compound & space group & case & method & remark & result & measured \\
\hline
Al2BiSbO8 & Immm & - & DFT-PBEsol & - & bulk modulus B0 198 GPa & - \\
Cd2Al2Se3Te2 & P-3m1 & -3% biaxial strain in the (0001) plane & r2SCAN+D3(BJ) & - & volume 26.0 Å^3/atom & - \\
Cd6Zn2Se5Te3 & P3m1 & +2.25% shear strain between [0001] and [1-100] & Stillinger-Weber (force field) & - & E_strain 1.026 meV per atom; shear stress 0.515 GPa & - \\
NbMoCo4 & F-43m & - & DFT-r2SCAN & - & theoretical density 9.745 g cm⁻³; mean nearest-neighbour distance 2.469 Å; a-axis lattice constant 6.615 Å; average distance from the Mo site to its 16 nearest neighbors 2.772 Å & - \\
AgGaSe2 & Pmn21 & - & MS1 & doubtful: it includes the strain energy of another functional's geometry & relative energy E_rel (reference: I-42d ordering) 81.73 meV per atom & - \\
Rb2LaYO4 & P2/m & - & DFT-HSE06 & - & average distance from the Rb site to its 6 nearest neighbors 2.961 Å & - \\
Ta4Ru & I4/m & - & mBEEF & - & D(E) averaged from about 0.2 eV below to about 0.2 eV above EF 0.607 states/eV per atom & - \\
Pb2Mg2SSe3 & P4mm & at 3 GPa & GLLB-SC & - & CBM effective mass 0.36 m_0 & - \\
HfZrO4 & P21/c & - & DFT-PBEsol & - & min. NN distance for Zr 2.093 Å & - \\
Sn2C & Fm-3m & - & MN15-L & - & D(E) averaged from about 0.2 eV below to about 0.2 eV above EF 0.296 states/eV per atom; Fermi velocity averaged over the Fermi surface 6.996 10⁵ m/s & - \\
RbH3Cu2S2O10 & C2/m & - & SevenNet-0 (machine-learned potential) & not the ground state & Voigt–Reuss–Hill shear modulus 18.08 GPa; modulus of elasticity (Hill average) 44.86 GPa; VRH Poisson's ratio 0.241; longitudinal wave speed cL in a polycrystal 3.924 km/s; transverse sound velocity vt of the polycrystalline aggregate 2.293 km/s; Debye temperature (elastic) 332.6 K & - \\
C5H8Te3 & C2/c & at 4 GPa & HISS+SOC & - & computed direct band gap 1.013 eV & - \\
RbCdCO3H & P-6m2 & - & DFT-PBEsol & - & CBM effective mass 0.33 m_0 & - \\
CoPt2In3 & P-3m1 & - & PET-OMat-S (machine-learned potential) & doubtful: the cell is unstable against strain in DFT & Voigt–Reuss–Hill shear modulus 13.86 GPa; modulus of elasticity (Hill average) 39.93 GPa; elastic modulus C11 160.8 GPa; elastic modulus C12 102.8 GPa; elastic modulus C13 85.74 GPa; elastic modulus C33 141.0 GPa & - \\
WO3 & Pm-3m & - & MS-B86bl & doubtful & directional harmonic mean hole mass ⟨1/mh*⟩⁻¹ 1.700 m_0 & - \\
Ba2TiGeO6 & P4/mmm & - & DFT-HSE06 & - & computed E_gap 3.57 eV & - \\
WC & P63/mmc & - & rSCAN & - & formation enthalpy -0.03 eV atom⁻¹ & WC (P-6m2): formation enthalpy = -40.2 kJ/mol (298 K) \\
AlB4NP4 & R3m & at 10 GPa & HISS & - & volume 11.1 Å^3/atom & - \\
W2Co2NiRh & C2 & +1.6% biaxial strain in the (001) plane, other dimensions held & DFT-PBEsol & - & computed E_gap 0.00 eV & - \\
Be2IrZnO6 & R-3 & - & DFT-PBEsol & doubtful & volume 9.3 Å^3/atom & - \\
Mg2Sc2Ti & I4/mmm & - & PET-OMAD-S (machine-learned potential) & doubtful: it relaxed to a cell whose proportions differ from the given one's by over 8% & bulk modulus B0 50 GPa & - \\
Ag4CdHgSn2S4Se4 & P1 & at 2 GPa & DFT-HSE06 & - & largest Sn–ligand distance in the first coordination shell 2.531 Å; volume change -3.599 % & - \\
Mg6Ni2Ag & P-3m1 & - & DFT (LDA) & - & D(E) averaged from about 0.2 eV below to about 0.2 eV above EF 0.456 states/eV per atom & - \\
dolomite-type CdMgC2O6 & - & - & SevenNet-0 (machine-learned potential) & - & volume 10.7 Å^3/atom & volume = 10.30 Å³/atom (diffraction) \\